Benchmark for Ba2CuSi2O7 (P-421m)

Lattice constant a. Calculations give 8.316 Å with HSE06 and 8.331 Å with r2SCAN. Measurements give 8.284 Å (diffraction).

Lattice constant c. Calculations give 5.281 Å with r2SCAN and 5.308 Å with HSE06. In the lab it is 5.313 Å (diffraction).

Volume. Calculations give 15.27 Å³/atom with r2SCAN, 15.27 Å³/atom with r2SCAN+U, 15.15 Å³/atom with r2SCAN+D4, 15.85 Å³/atom with MACE-MPA-0 (machine-learned potential), 15.06 Å³/atom with PBEsol, 15.09 Å³/atom with r2SCAN+rVV10, 15.82 Å³/atom with SevenNet-l3i5 (machine-learned potential), 15.3 Å³/atom with HSE06 and 15.08 Å³/atom with r2SCAN0. In the lab it is 15.19 Å³/atom (diffraction).